## delafossite CuO₂Sc (R-3m, rhombohedral), +1.5% (11-20) biaxial strain
vdW-DF3-opt1 results
mean atomic volume: 12.8 Å3/atom
expt.: unstrained CuO2Sc (R-3m): volume 12.75 Å³/atom (diffraction)

## D022 Ni₃V (I4/mmm, tetragonal)
TM results
mean atomic volume: 10.9 Å3/atom
expt.: volume 11.14 Å³/atom (diffraction)

## ScYN2 (Pmm2)
PET-OMat-S (machine-learned potential) results
mean atomic volume: 13.2 Å3/atom

## Cd3Hg2S4Te (Imm2), -1.5% biaxial strain in the (100) plane
PET-MAD-S 1.6 (machine-learned potential) results
mean atomic volume: 27.0 Å3/atom

## monoclinic Cu2GeS3 (Cc), -0.75% biaxial strain in the (001) plane
HSE06 results
mean atomic volume: 18.4 Å3/atom

## InGaSb2 (P3m1)
PBEsol results
mean atomic volume: 31.6 Å3/atom

## ClLuO₄Sb₂ (P4/mmm, tetragonal)
r2SCAN results
mean atomic volume: 15.3 Å3/atom

## O₄SnW (Cmmm, orthorhombic)
PBEsol results
mean atomic volume: 11.9 Å3/atom
expt.: O4SnW (Pnna): volume 13.65 Å³/atom (diffraction)

## Cs3As2Cl9 (P-3m1)
HSE06 results
mean atomic volume: 32.2 Å3/atom

## beta-cristobalite silica (I-42d, tetragonal), +3% strain applied along the [100] axis
HSE06 results
mean atomic volume: 16.1 Å3/atom
expt.: unstrained SiO2 (P3221): volume 12.56 Å³/atom (diffraction)

## Ga2PAs (P3m1), +1% biaxial strain in the (0001) plane
PBEsol results
mean atomic volume: 21.7 Å3/atom

## HgZn3SeTe3 (R3m), at 2 GPa
PET-MAD-S 1.6 (machine-learned potential) results
mean atomic volume: 27.5 Å3/atom

## AuPdPt₄ (P2/m, monoclinic)
PBEsol results
mean atomic volume: 15.2 Å3/atom

## BaCu₂GeSe₄ (I222, orthorhombic), -1.5% (001) biaxial strain
r²SCAN+rVV10 results
mean atomic volume: 25.0 Å3/atom

## La₆OSSc₂ (Fm-3m, cubic)
r2SCAN results
mean atomic volume: 30.7 Å3/atom

## YAlIn2N4 (P-42m)
PBEsol results
mean atomic volume: 14.6 Å3/atom

## Zr3TiS8 (R-3m), at 8 GPa
PET-OMAD-S+D3(BJ) (machine-learned potential) results
mean atomic volume: 17.8 Å3/atom

## InO₄W (Cmmm, orthorhombic), +1% (001) biaxial strain
PET-MAD-S 1.6 (machine-learned potential) results
mean atomic volume: 12.0 Å3/atom

## CuIrNi (I4mm, tetragonal), pressurized to 2.5 GPa
LDA results
mean atomic volume: 11.6 Å3/atom

## CuRh₂V (Fm-3m, cubic)
r2SCAN results
mean atomic volume: 13.0 Å3/atom

## AsO₈Sr₃V (R3m, rhombohedral)
HISS results
mean atomic volume: 13.8 Å3/atom

## Cd₃Te₄Zn (R3m, rhombohedral)
SevenNet-0 (machine-learned potential) results
mean atomic volume: 34.6 Å3/atom

## AgBr₅Pb₂ (C2/c, monoclinic)
r2SCAN results
mean atomic volume: 29.8 Å3/atom
expt.: volume 29.22 Å³/atom (diffraction)

## AsCu₄ (I4/m, tetragonal)
HSE06 results
mean atomic volume: 12.9 Å3/atom